| Formula | Symmetry | Method | Remark | Result | experiment |
|---|---|---|---|---|---|
| hexagonal SrAuP | P-6m2, No. 187 | r2SCAN | - | ρ 7.513 g/cc; average nearest-neighbor distance 2.758 Å; a 4.306 Å; lattice parameter c 4.344 Å; average distance from the Au site to its 3 nearest neighbors 2.486 Å | - |
| monoclinic CuBi2F8 | C2/m, No. 12 | B1WC | - | net magnetization 0.09 μ_B/atom | - |
| orthorhombic W3Cr | Cmmm, No. 65 | r2SCAN+rVV10 | - | DOS within ~0.2 eV of EF 0.497 states/eV per atom; average Fermi velocity 6.261 10⁵ m/s | - |
| monoclinic Pb2Sn2SeS2Te | Cm, No. 8 | PBEsol | - | ΔHf -0.45 eV per atom | - |
| 2H-cuprous aluminate | P63/mmc, No. 194 | r2SCAN+D3(BJ)-ATM | - | min. optical phonon freq. at Γ (imag. as negative) 76.21 cm^-1; average ε∞ 5.270; static refractive index n(0) averaged over directions 2.296; birefringence n∥ − n⊥ relative to the optic axis -0.364 | CuAlO2 (R-3m): electronic permittivity = 3.6 (single crystal, along c, refractive index from interference fringes) |
| cubic Mg6ZrO8 | Fm-3m, No. 225 | r2SCAN | - | εs 12.2 | - |
| rhombohedral AuAlS2 | R-3m, No. 166 | PBEsol | without LO-TO splitting | ω_max(Γ) 473 cm^-1 | - |
| orthorhombic ZnPInS4 | Imma, No. 74 | r2SCAN | - | ΔHf -0.46 eV per atom | - |